Simulation summary

crystal, space group, case, method, remark, ε∞, observed
perovskite MgKF3, Pm-3m, -, revPBE, -, 2.03, "electronic permittivity 1.85 (single crystal, infrared reflectivity at room temperature)"
hambergite (Be2BO4H), -, -, r2SCANh, -, 2.50, -
WNiO4, P2/c, -, revPBE, -, 7.78, -
ZnTm2BaO5, Pnma, -, r²SCAN, -, 4.17, -
MgFe2O4, Imma, on the r2SCAN+D3 structure, HSE06, D3 may have made this false; on the structure from r²SCAN+D3, 4.69, -
ZnBaP2O7, P-1, -, r2SCAN0, -, 2.68, -
TbPO4, I4_1/amd, -, B3LYP, -, 3.00, -
Ca2Mg5Si8O22(OH)2, C2/m, -, revPBE, -, 2.70, -
zircon-type ZrSiO4, -, -, HSE06, -, 3.68, "electronic permittivity 3.84 (zircon, at optical frequencies, approximate)"
NaV2O5, Pmmn, -, RPBE, -, 6.30, "electronic permittivity 4.9 (single crystal, along a, 300 K, oscillator fit to infrared reflectivity)"
alpha-Li3BO3, -, -, r2SCANh, -, 2.49, -
trirutile Ta2NiO6, -, r²SCAN-relaxed geometry, HSE06, on the structure from r²SCAN, 4.83, -
ZnY2BaO5, Pnma, -, r2SCANh, -, 4.01, -
orthorhombic PbCsBr3, -, -, HSE06, -, 3.84, -
CuHo2BaO5, Pnma, -, revPBE+D3, -, 6.38, -
GdLiF4, I4_1/a, -, HSE06, -, 2.22, -